r2SCAN+rVV10 predicts that CaIBr (P21/c) has a volume of 32.3 Å^3/atom.
r2SCAN gives MnFe6Rh (R-3m) a volume of 12.6 Å^3/atom.
r2SCAN gives triclinic NaZn2ReN4 (P-1, No. 2) a volume of 13.1 Å^3/atom.
r2SCAN predicts that cubic Li2PtAl (F-43m, No. 216) has a volume of 13.6 Å^3/atom. In the lab, it shows a volume of 13.47 Å³/atom (diffraction).